Formula	Space group	Case	experiment	Functional	Remark	Result
(100)-oriented orthorhombic Pt2InAs surface	Pmn21	thickness t = 7.4 Å	-	PBE	doubtful: it includes the strain energy of another functional's geometry	surface energy per unit area 1.0 J m⁻²
(010)-oriented monoclinic In3GaAs4 surface	Cm	thickness t = 10.6 Å	-	PET-OMAD-S (machine-learned potential)	-	surface energy per unit area 0.5 J m⁻²
zinc-blende GaP	F-43m	(110) surface, 5.8 Å film	ionisation energy = 6.01 eV ((110) face)	PBEsol	-	E_vac − E_VBM 5.4 eV
demicheleite-(I) (BiSI)	-	-	volume = 29.62 Å³/atom (diffraction)	LDA	-	atomic volume 29 Å³/atom
tungstenite (WS2)	P63/mmc	2D sheet, 5-layer-thick film	bulk WS2 (P63/mmc): smallest direct gap = 2.0 eV (300 K, A exciton transition energy, exciton binding not added)	PW91	-	calculated E_g^dir 1.822 eV
Ta2N	P-3m1	P substituting for N, 1 in 9	-	PBEsol	-	ΔE_sub 3.1 eV
orthorhombic Hf3ZrO8	Pmm2	neutral Cu interstitial (Cu_i), vs. pure elements, 24 atoms/cell	-	PBEsol	-	ΔE_f 5.7 eV
3R-NbSe2	-	2D sheet, 1-layer-thick film	-	PBE+D3(BJ)	-	mean nearest-neighbor separation 2.599 Å; height difference Δz between the highest and lowest atoms 3.366 Å; a-axis length 3.430 Å
rhombohedral Na2TaNbO6	R3	-	-	HSE06	-	calculated largest gap near E_F 4.106 eV; calculated ε(lowest unoccupied) − ε(highest occupied) 4.106 eV
(100)-oriented orthorhombic PtGe2 surface	Pnnm	thickness t = 8.7 Å	-	PBE	-	surface energy per unit area 1.4 J m⁻²
(11-20)-oriented trigonal Ga2AlP2As surface	P3m1	thickness t = 7.8 Å	-	PBE0@PBE	-	E_vac − E_VBM 6.1 eV
monoclinic Mg2GeSiN4	Pc	Bi on the Ge site (Bi_Ge), sublattice concentration 1/4	-	HSE06@PBE	-	calculated largest gap near E_F 1.899 eV; calculated ε(lowest unoccupied) − ε(highest occupied) 0.975 eV; total magnetic moment per cell 1 μ_B; maximum local spin moment 0.106 μ_B
hexagonal Hg3AsSe4I	P63mc	2D sheet, 1-layer-thick film	Hg3AsSe4I (P63mc): optical gap = 2.13 eV (taken as an indirect gap, at an unstated temperature, from a Tauc plot of absorption, on a single crystal)	HSE06@PBE	-	calculated E_g 2.6 eV
(101)-oriented tetragonal Ti2Ag surface	I4/mmm	thickness t = 11.4 Å	-	WC	-	electronic density of states near the Fermi level (within about 0.2 eV) 1.105 states/eV per atom
BiTeI	P63mc	sheet, 1 layer	bulk BiTeI (P-3m1): band gap = 0.38 eV	r2SCAN+D4	-	calculated E_g^dir 2.206 eV
(110)-oriented tetragonal HfPdBi surface	I4mm	thickness t = 7.2 Å	-	rev-vdW-DF2	-	calculated E_g 0.0 eV
rhombohedral CoAl	R-3m	neutral vacant Co site (Va_Co), 32-atom simulation cell	-	PBEsol	doubtful	total magnetic moment per cell 8.873 μ_B
orthorhombic InAlN2	Pna21	-	-	PBE	-	atomic volume 13 Å³/atom
rhombohedral VCrF6	R-3	-	-	LDA	doubtful: it includes the strain energy of another functional's geometry	formation enthalpy -2.9 eV per atom
rhombohedral Si9C	R3m	neutral vacant Si site (Va_Si) (site 8 of 9), C-rich limit, 40-atom supercell	-	PBE	doubtful: it includes the strain energy of another functional's geometry	ΔE_f 3.0 eV
(110)-oriented Heusler Ni2MnSn surface	-	thickness t = 8.4 Å	-	r2SCAN+rVV10	-	magnetic moment 1.2 Bohr magnetons per atom
(11-20)-oriented hexagonal TaNbC2 surface	P-6m2	thickness t = 3.7 Å	-	PBEsol	-	electronic density of states near the Fermi level (within about 0.2 eV) 0.318 states/eV per atom
orthorhombic InGaAlP3	Imm2	-	-	PBEsol	-	a-axis length 3.946 Å; lattice constant b 3.954 Å; cell parameter along the c axis 16.82 Å; density 3.852 g/cm^3; mean nearest-neighbor separation 2.397 Å; smallest interatomic separation 2.372 Å
monoclinic Sn2Si3GeN8	Pm	-	-	HSE06	-	calculated E_g 3.4 eV
rhombohedral RuCuAl4	R-3m	neutral antisite Cu on the Ru sublattice (Cu_Ru), 24-atom simulation cell	-	PBEsol	-	electronic density of states near the Fermi level (within about 0.4 eV) 0.383 states/eV per atom
Ga3In2Sb5	R3m	neutral Sb vacancy (site 1 of 5), 30-atom cell	-	PBE	-	electronic density of states near the Fermi level (within about 0.4 eV) 0.186 states/eV per atom
1T-TiSSe	P3m1	sheet, 2 layers	-	LDA	-	cleavage energy 0.3 J m⁻²
trigonal Si3CSn2	P3m1	In on the Si site (In_Si) (next to 1 Si and 3 Sn), sublattice concentration 1/12	-	LDA	doubtful: it includes the strain energy of another functional's geometry	ΔE_sub 0.8 eV
trigonal TiSiC2	P3m1	Al on the Si site (Al_Si) (site 1 of 2), sublattice concentration 1/8	-	WC	doubtful: it includes the strain energy of another functional's geometry	ΔE_sub 1.5 eV
orthorhombic SnGeO4	F222	-	-	PBEsol	-	Γ-point frequency of the computational cell's topmost phonon branch 801.2 1/cm; enthalpy of mixing ΔH_mix from the I41/amd end members SnO2 and GeO2 50.82 meV/atom
Ta2NbAl9	C2/m	(100) surface, 20.4 Å film	-	PBE	-	work function Φ 4.1 eV
TaN	-	film with its surfaces parallel to the (10-10) planes, thickness ≈ 8 Å, W substituted for the outermost Ta	-	PBEsol	-	mean nearest-neighbor separation 2.060 Å; height difference Δz between the highest and lowest atoms 5.512 Å; nearest-neighbour separation between a substitutional atom and the host film 2.034 Å